First-principles data

We ran r2SCAN meta-GGA on rhombohedral PbU2O7 (R-3m, rhombohedral) and found that its calculated least direct gap is 1.90 eV.
When rhombohedral BiCd2GaO6 (R3, rhombohedral) is calculated with HSE06 hybrid DFT, the calculated least direct gap is 1.38 eV.
When 2H-AgGaO2 (P63/mmc, hexagonal) is calculated with HSE06 hybrid DFT, the calculated least direct gap is 3.47 eV. In the lab, AgGaO2 (β, cristobalite structure, Pna21) shows a band gap of 2.18 eV.
When tetragonal SrAs4 (P41212, tetragonal) is calculated with HSE06 hybrid DFT, the calculated least direct gap is 1.67 eV.
When orthorhombic BaSbF5 (Pbcm, orthorhombic) is calculated with HSE06 hybrid DFT, the calculated least direct gap is 6.25 eV and the calculated band gap with spin-orbit coupling is 6.08 eV.
When norbergite-type Al3BO6 is calculated with HSE06 hybrid DFT, the calculated least direct gap is 7.73 eV.
When tetragonal SrLaAsSe (P4/mmm, tetragonal) is calculated with r²SCAN+rVV10, the calculated least direct gap is 0.42 eV.
We ran HSE06 hybrid DFT on monoclinic Ba5Cd4Zn6O15 (C2/m, monoclinic) and found that its calculated least direct gap is 2.98 eV.
When rhombohedral Sr2AsI (R-3m, rhombohedral) is calculated with HSE06 hybrid DFT, the calculated least direct gap is 2.27 eV.
We ran HSE06 hybrid DFT on tetragonal BaBe2N2 (I4/mcm, tetragonal) and found that its calculated least direct gap is 2.38 eV.
When monoclinic ScInSb2O8 (C2/c, monoclinic) is calculated with HSE06 hybrid DFT, the calculated least direct gap is 3.96 eV.
We ran HSE06 hybrid DFT on rhombohedral Tl2Zn2O3 (R32, rhombohedral) and found that its calculated least direct gap is 2.47 eV.
We ran r²SCAN+rVV10 on orthorhombic Tl2Zn3Se4 (Amm2, orthorhombic) and found that its calculated least direct gap is 1.05 eV.
We ran HSE06 hybrid DFT on monoclinic NbO2Cl (P21/m, monoclinic) and found that its calculated least direct gap is 4.17 eV.
We ran HSE06 hybrid DFT on tetragonal LaTaO2F4 (I4/m, tetragonal) and found that its calculated least direct gap is 5.28 eV.
We ran HSE06 hybrid DFT on orthorhombic Ba2YInSe5 (Cmc21, orthorhombic) and found that its calculated least direct gap is 2.04 eV. Experiment gives it a band gap of 2.31 eV (powder, diffuse reflectance).
When YNiSb (F-43m) is calculated with HSE06 hybrid DFT, the calculated least direct gap is 1.50 eV.
We ran r2SCAN meta-GGA on CrVO4-type InPO4 (Cmcm) and found that its calculated least direct gap is 3.56 eV.
We ran HSE06 hybrid DFT on ferroelectric LiTaO3 (R3c) and found that its calculated least direct gap is 5.49 eV. Measurements on it find a smallest direct gap of 4.9 eV (298 K).
We ran r2SCAN meta-GGA on tetragonal CeThN2BrCl (P4mm, tetragonal) and found that its calculated least direct gap is 1.49 eV.
We ran HSE06 hybrid DFT on trigonal BaGaSnH (P3m1, trigonal) and found that its calculated least direct gap is 0.90 eV.
We ran HSE06 hybrid DFT on tetragonal InAlSe2 (I4/mcm, tetragonal) and found that its calculated least direct gap is 0.42 eV.
When monoclinic Pb(OH)Cl (C2/m, monoclinic) is calculated with HSE06 hybrid DFT, the calculated least direct gap is 3.79 eV.
We ran HSE06 hybrid DFT on monoclinic K2SiTe3 (C2/m, monoclinic) and found that its calculated least direct gap is 1.65 eV.